According to r²SCAN, Al2As2In3Sb3 (space group R3m, rhombohedral) has an average volume per atom of 30 A^3/atom.

At the PBEsol level, Co5CuTi6 (space group Cmmm, orthorhombic) shows an average volume per atom of 13 A^3/atom.

At the r2SCAN+SOC level, VCr7 (space group I4/mmm) (at 6 GPa) shows an average volume per atom of 11 A^3/atom.

At the r2SCAN+SOC level, RhScSi (space group Pnma, orthorhombic) shows an average volume per atom of 16 A^3/atom.

At the rVV10 level, ethanenitrile (space group Cmc2_1, orthorhombic) (at 3 gigapascals) shows an average volume per atom of 8 A^3/atom.

At the GAM level, scandium monotelluride (space group P6_3/mmc, hexagonal) ((0001) plane strained biaxially by +2%) shows an average volume per atom of 27 A^3/atom. Experiment gives unstrained ScTe (P63/mmc) a volume of 24.71 Å³/atom (293 K, diffraction).

According to r²SCAN, BiMnPd5 (space group P4/mmm, tetragonal) (parallel spin configuration) has an average volume per atom of 17 A^3/atom.

At the PET-OMAD-S (machine-learned potential) level, HfMoNb (space group P4/nmm, tetragonal) shows an average volume per atom of 18 A^3/atom.

According to PET-OMat-S (machine-learned potential), Au3BrSe3Te (space group R3m, rhombohedral) has an average volume per atom of 30 A^3/atom.

According to PBEsol, Hg3S5Se3Zn5 (space group P3m1, trigonal) ((0001) plane strained biaxially by +0.5%) has an average volume per atom of 23 A^3/atom.

According to r2SCAN+D3(BJ), C8H9FN2O3 (space group P-1) has an average volume per atom of 9 A^3/atom.

At the r²SCAN level, L12 Rh3V ((111) plane strained biaxially by +0.8%) shows an average volume per atom of 14 A^3/atom. When unstrained Rh3V (Pm-3m) is measured, the volume is 13.66 Å³/atom (diffraction).

According to PBEsol, As2NiZr2 (space group P6_3/mmc, hexagonal) has an average volume per atom of 17 A^3/atom.

According to r²SCAN, Sr2Ta2O7 (space group Cmcm) has an average volume per atom of 14 A^3/atom. As measured, Sr2Ta2O7 (Cmc21) has a volume of 13.84 Å³/atom (diffraction).

According to PBEsol, O9PbSi4 (space group C2, monoclinic) has an average volume per atom of 11 A^3/atom.

According to MACE-MPA-0 (machine-learned potential), Lu3Ni2Pd (space group P4/mmm, tetragonal) ((100) plane strained biaxially by -1%) has an average volume per atom of 19 A^3/atom.

At the MACE-MPA-0 (machine-learned potential) level, beryllium monoxide (space group P4_2/mnm, tetragonal) (uniaxial strain ε = -3% along [100]) shows an average volume per atom of 7 A^3/atom. In experiments on unstrained BeO (P42/mnm), the volume is 6.97 Å³/atom (diffraction).

According to r2SCAN+rVV10, Au5PdZn4 (space group Cmmm, orthorhombic) has an average volume per atom of 15 A^3/atom.

According to PBEsol, PtRh3Cu2Al10 (space group Amm2) has an average volume per atom of 14 A^3/atom.

At the r²SCAN level, B2Fe3Ho (space group P6/mmm, hexagonal) (remark: doubtful) shows an average volume per atom of 11 A^3/atom.

At the SCAN+rVV10 level, BaLi4P2 (space group R-3m, rhombohedral) (remark: doubtful: the cell isn't fully relaxed) shows an average volume per atom of 19 A^3/atom.

At the PBEsol level, indium antimonate (space group Cmcm, orthorhombic) shows an average volume per atom of 14 A^3/atom.

According to r²SCAN, Cu2Mo2O7 (space group P-1, triclinic) has an average volume per atom of 12 A^3/atom.

At the r2SCAN+rVV10 level, Al2CoGa (space group Cmcm, orthorhombic) shows an average volume per atom of 14 A^3/atom.